With MS2, we obtain for Pb5Ge2Si5 (space group No. 25) a N(E) within ~0.4 eV of EF of 0.155 states/eV per atom.
Calculations on GaAlPSb (space group No. 156) with PBEsol yield a polycrystalline shear modulus in the Voigt-Reuss-Hill approximation of 33.03 GPa, an E_VRH of 84.18 GPa, an elastic stiffness coefficient c11 of 105.3 GPa, an elastic stiffness coefficient c12 of 42.02 GPa, an elastic stiffness coefficient c13 of 30.94 GPa and an elastic stiffness coefficient c33 of 143.1 GPa.
Experimentally, KBr (Fm-3m) has a highest zone-centre phonon of 115 cm⁻¹ (film, far-infrared transmission). Calculations on KBr (potassium bromide) (space group No. 221) with PBE+D3(BJ) (remark: without LO-TO splitting) yield a top zone-centre optical mode of 95 cm-1.
When MoN (P63mc) is measured, the volume is 10.01 Å³/atom (diffraction). Calculations on NiAs-type MoN (space group P63/mmc) with SCAN yield an average volume per atom of 10.0 Å³/atom.
Calculations on Cd2B2O5 (space group P-1) (+1.5% biaxial strain in the (010) plane) with HSE06 yield a computed band gap Eg of 4.04 eV.
With LAK, we obtain for the potassium nickel selenide KNi2Se2 (space group No. 139) (biaxially strained by +2.4% in the (001) plane) a N(E) within ~0.2 eV of EF of 1.032 states/eV per atom.
Calculations on a sheet of BiIn2SbTe6 (+2% uniaxial strain along a shortest lattice vector) with SCAN yield an IP of 5.33 eV.
Measurements on SiC (P63mc) find a volume of 10.34 Å³/atom (diffraction). With PET-OMat-S (machine-learned potential), we obtain for 2H-SiC (space group P63mc) (started as wurtzite) an average volume per atom of 10.5 Å³/atom.
With Stillinger-Weber (force field), we obtain for HgCd2S2Se (space group No. 44) (remark: without LO-TO splitting) a top zone-centre optical mode of 368 cm-1.
Calculations on the titanium tungsten carbide Ti5WC3 (space group No. 8) (strained +1.12% in shear between [010] and [100]) with PBEsol yield a mean NN distance of 2.075 Å, a shortest C–neighbor distance in the first coordination shell of 2.046 Å and a longest C–X distance (X = first-shell neighbor) of 2.129 Å.
With PET-OMat-S (machine-learned potential), we obtain for the chromium phosphide Cr3P (space group No. 121) (ε_biax = -3% in the (110) plane, all other strains zero) an energy relative to the unstrained structure of 38.21 meV/atom and a mean in-plane stress σ∥ (positive = tensile) of -19.62 GPa.
With LAK, we obtain for the potassium lead bromide K2PbBr6 (space group No. 128) an electron band mass of 0.40 m_0.
With PBE, we obtain for AlCu2InO4 (space group P2/m) (remark: without LO-TO splitting) a top zone-centre optical mode of 676 cm-1.
With PBEsol, we obtain for the Ti-Ta-W-Co compound TiTa2WCo8 (space group No. 156) (remark: doubtful) a magnetization M of 0.17 Bohr magnetons per atom.
With SevenNet-0 (machine-learned potential), we obtain for a nanosheet of Ca2FeO3Cl (isotropic in-plane strain of -1%) an energy relative to the unstrained structure of 1.821 meV/atom and an average in-plane stress (tensile positive) of -2.772 N/m.
Calculations on the bismuth scandium hydride BiScH6 (space group No. 225) with PET-OMAD-S (machine-learned potential) yield an average volume per atom of 16.7 Å³/atom.
Calculations on Ga4NPAs2 (space group No. 5) with HSE06@PBE yield a computed band gap Eg of 1.22 eV.
Calculations on Sr2LaCr2O7 (space group I4mm) with r2SCAN yield a magnetization M of 0.42 Bohr magnetons per atom.
With PBE+rVV10L, we obtain for ZnMnSSe (space group No. 160) a N(E) within ~0.4 eV of EF of 0.223 states/eV per atom and a largest atomic spin magnetic moment of 4.128 μ_B.
Calculations on TiSi2 (titanium disilicide) (space group No. 225) with AM05 yield a N(E) within ~0.2 eV of EF of 1.065 states/eV per atom and a mean magnitude of the group velocity on the Fermi surface of 3.498 10⁵ m/s.
With MACE-MPA-0 (machine-learned potential), we obtain for the zirconium nickel silicide ZrNiSi2 (space group No. 26) (biaxially strained by +0.5% in the (100) plane) an energy relative to the unstrained structure of 0.627 meV/atom and a mean in-plane stress σ∥ (positive = tensile) of 1.341 GPa.
Calculations on CoNiSn2 (space group Pmm2) (+1.2% uniaxial strain along [100]) with rVV10 yield a N(E) within ~0.2 eV of EF of 0.616 states/eV per atom, a mean magnitude of the group velocity on the Fermi surface of 2.903 10⁵ m/s, a spin polarisation near the Fermi level of -51.91 % and a largest atomic spin magnetic moment of 0.440 μ_B.
Calculations on YGe2SbTe5 (space group P3m1) with HSE06@PBE yield a computed lowest direct band-gap energy E_dir of 0.803 eV.
Calculations on the silver palladium nickel silicide AgPdNi2Si4 (space group No. 6) with BLYP yield a formation energy of -0.01 eV atom⁻¹.
With PBE, we obtain for a nanosheet of ordered GaSe0.5S0.5 (isotropic in-plane strain of +2%) a mean NN distance of 2.415 Å, a thickness between the outermost atoms of 4.850 Å, a shortest Se–neighbor distance in the first coordination shell of 2.500 Å and a longest Se–X distance (X = first-shell neighbor) of 2.514 Å.
Calculations on Ge2InGaS5 (space group P3m1) with rev-vdW-DF2 yield an average volume per atom of 20.4 Å³/atom.
With PBEsol, we obtain for BaZrPI (space group No. 160) (biaxially strained by -0.8% in the (10-10) plane) (remark: doubtful) a N(E) within ~0.2 eV of EF of 0.368 states/eV per atom.
With MACE-MPA-0 (machine-learned potential), we obtain for the barium strontium tantalum oxide BaSr2Ta3O9 (space group No. 123) a polycrystalline shear modulus in the Voigt-Reuss-Hill approximation of 71.88 GPa, an E_VRH of 189.7 GPa, an elastic stiffness coefficient c11 of 331.0 GPa, an elastic stiffness coefficient c12 of 97.99 GPa, an elastic stiffness coefficient c13 of 97.03 GPa and an elastic stiffness coefficient c33 of 330.7 GPa.
Calculations on the W-Nb compound WNb3 (space group No. 51) (same cell size and shape as WMo3) with PBE yield a N(E) within ~0.2 eV of EF of 0.901 states/eV per atom.
Calculations on the strontium tin zirconium oxide Sr2SnZrO6 (space group No. 225) with r2SCAN yield an electron band mass of 0.38 m_0.
With PET-OMat-S (machine-learned potential), we obtain for the Au-Ag-Sn compound AuAgSn2 (space group No. 156) a frequency of the lowest Γ-point optical mode (negative values denote imaginary frequencies) of 25.51 cm-1.
With LDA, we obtain for ordered W0.5Mo0.5N (space group No. 25) (strained +6.75% in shear between [010] and [100]) a N(E) within ~0.2 eV of EF of 0.532 states/eV per atom and a mean magnitude of the group velocity on the Fermi surface of 5.198 10⁵ m/s.